Computed values

formula, symmetry, case, experimental value, method, remark, result
In2Bi(11-20), "P-6m2, #187", 8.1 Å slab, -, LDA, -, E_vac − EF 3.95 eV
Ti2Ag, "I4/mmm, #139", -, -, GGA-PBEsol, -, DOS near EF (about ±0.4 eV) 0.761 states/eV per atom
CaBe2Ge2, P4/nmm, -, -, r²SCAN+D3(BJ), doubtful: it includes the strain energy of another functional's geometry, E_f -0.31 eV per atom
Cd8Zn4Se3S5Te4, "P1, #1", -, -, GGA-PBEsol, -, average volume per atom 26.4 Å³/atom
ordered SnS1.5Se0.5, "Cm, #8", "sheet, thickness 1 layer", -, LDA, -, calculated bandgap energy 1.04 eV
Ca2AuN, "P2_1/m, #11", "O_{N} defect, site fraction 1/8", -, GGA-PBEsol, -, calculated HOMO-LUMO gap 0.000 eV
chalcopyrite MgGeAs2, -, -, -, revPBE+D3(BJ), -, E_f -0.18 eV per atom
α-Si3N4, -, "V_{Si}^{0} defect (site 2 of 2), supercell size: 28 atoms", -, GGA-PBEsol, -, total spin magnetic moment of the cell 4 μB
MgAl2, -, "(11-20) film, film thickness ~7 Å, {110}-oriented with respect to the parent cubic axes, In in place of the outermost Al", -, PW91, doubtful, DOS near EF (about ±0.2 eV) 0.498 states/eV per atom
TiGeSi, F222, -, -, GGA-PBEsol, -, DOS near EF (about ±0.2 eV) 0.375 states/eV per atom
GeBiSbSe4, -, "Sn_{Sb} defect in a sheet, site fraction 1/4", -, GGA-PBEsol, "doubtful: the moment doesn't fit the electron count, so bands are partly filled on this k-mesh", calculated HOMO-LUMO gap 0.000 eV
FeCr2S4, "I4_1/amd, #141", "Ti_{Cr} defect, site fraction 1/8", -, rev-vdW-DF2, -, DOS near EF (about ±0.4 eV) 0.597 states/eV per atom; spin polarization near the Fermi level 59.89 %; total spin magnetic moment of the cell 5.985 μB; largest atomic spin magnetic moment 2.667 μB
Cd2Hg2SeTe3, R3m, "(11-20) surface, 6.9 Å film", -, PBE+D3(BJ), -, E_vac − E_CBM 3.98 eV
Cd3S2Se, "Cm, #8", "V_{Cd}^{0} defect (site 5 of 6), supercell size: 36 atoms", -, r²SCAN, "doubtful: the moment doesn't fit the electron count, so bands are partly filled on this k-mesh", total spin magnetic moment of the cell 1.009 μB; largest atomic spin magnetic moment 0.178 μB
wurtzite ZnSe, "P6_3mc, #186", "As_{Se} defect, 12.5% As doping", "undoped ZnSe (wurtzite, P63mc): band gap 2.8 eV", AM05, -, calculated widest band gap in the vicinity of the Fermi level 1.323 eV; calculated HOMO-LUMO gap 0.000 eV
InTe, "R3m, #160", -, InTe (Fm-3m): volume 29.22 Å³/atom (diffraction), PBE+D3(BJ), -, average volume per atom 35.2 Å³/atom